Simulation summary

PBEsol gives Fe2Pd12ZnHg [I4/mmm] (no spin) a length of lattice vector a of 5.437 angstrom, a lattice parameter c of 15.43 angstrom, a ρ of 12.05 g cm⁻³ and an average distance from each atom to its closest neighbor of 2.661 angstrom.

r2SCAN predicts that NbVRu4Zn2 [P4/mmm] (-0.5% uniaxial strain along [110]) has a length of lattice vector a of 3.067 angstrom, a lattice parameter c of 11.87 angstrom, a ρ of 10.10 g cm⁻³, an average distance from each atom to its closest neighbor of 2.614 angstrom, a minimum distance from Nb to its nearest neighbors of 2.658 angstrom and a maximum first-shell bond length around niobium of 2.668 angstrom.

r2SCAN gives Sr3MnBi2O9 [P-3m1] a length of lattice vector a of 5.823 angstrom, a lattice parameter c of 7.195 angstrom, a ρ of 6.915 g cm⁻³ and an average distance from each atom to its closest neighbor of 2.181 angstrom.

r2SCAN gives Ga7AlP2Sb6 [R3m] a length of lattice vector a of 4.231 angstrom, a lattice parameter c of 82.79 angstrom, a ρ of 5.076 g cm⁻³ and an average distance from each atom to its closest neighbor of 2.548 angstrom.

r2SCAN gives molybdenum diphosphide (MoP2) [C2/m] (+2.4% uniaxial strain along [001]) a length of lattice vector a of 8.477 angstrom, a b of 3.153 angstrom, a lattice parameter c of 7.671 angstrom, a ρ of 5.900 g cm⁻³, an average distance from each atom to its closest neighbor of 2.392 angstrom and a minimum distance from Mo to its nearest neighbors of 2.481 angstrom. In experiments on MoP2 (C2/m), c = 7.472 Å (X-ray diffraction, on the paper's own axes).

r2SCAN predicts that Ge5Se7 [C2/m] (+2% uniaxial strain along [100]) has a length of lattice vector a of 13.13 angstrom, a b of 3.706 angstrom, a lattice parameter c of 12.36 angstrom, a ρ of 5.162 g cm⁻³, an average distance from each atom to its closest neighbor of 2.558 angstrom and a minimum distance from Ge to its nearest neighbors of 2.522 angstrom.

HSE06+D3 gives C4H4N8O2 [P21/c] a length of lattice vector a of 7.695 angstrom, a b of 6.329 angstrom, a lattice parameter c of 7.785 angstrom, a ρ of 1.787 g cm⁻³, an average distance from each atom to its closest neighbor of 1.167 angstrom and a β (conventional cell) of 106.0 deg. In the lab, it shows a = 7.581, b = 6.325, c = 7.891 Å (single crystal, 153 K, single-crystal X-ray diffraction, on the paper's own axes).

HSE06+D3 predicts that C16H24Cl2N2O4 [P-1] (-1% biaxial strain in the (001) plane) has a length of lattice vector a of 5.151 angstrom, a b of 8.644 angstrom, a lattice parameter c of 10.38 angstrom, a ρ of 1.521 g cm⁻³, an average distance from each atom to its closest neighbor of 1.149 angstrom and a minimum distance from O to its nearest neighbors of 1.239 angstrom. Experiment gives C16H24Cl2N2O4 (P-1) a = 5.124, b = 8.706, c = 10.451 Å (on the paper's own axes).

r2SCAN gives hafnium germanate (HfGeO4) [I4_1/a] a length of lattice vector a of 4.847 angstrom, a lattice parameter c of 10.48 angstrom, a ρ of 8.503 g cm⁻³ and an average distance from each atom to its closest neighbor of 1.833 angstrom. In the lab, it shows a = 4.849 Å (scheelite, X-ray diffraction).

HSE06 gives LuAlH6 [R-3m] a length of lattice vector a of 6.159 angstrom, a lattice parameter c of 5.898 angstrom, a ρ of 5.347 g cm⁻³, an average distance from each atom to its closest neighbor of 1.773 angstrom, a minimum distance from Lu to its nearest neighbors of 2.245 angstrom and a maximum first-shell bond length around lutetium of 2.278 angstrom.

r2SCAN gives V5Al4 [I4/mmm] a length of lattice vector a of 8.671 angstrom, a lattice parameter c of 3.376 angstrom, a ρ of 4.745 g cm⁻³ and an average distance from each atom to its closest neighbor of 2.595 angstrom.

r2SCAN predicts that Ir3Cd7 [Im-3m] has a length of lattice vector a of 9.442 angstrom, a ρ of 10.76 g cm⁻³ and an average distance from each atom to its closest neighbor of 2.759 angstrom.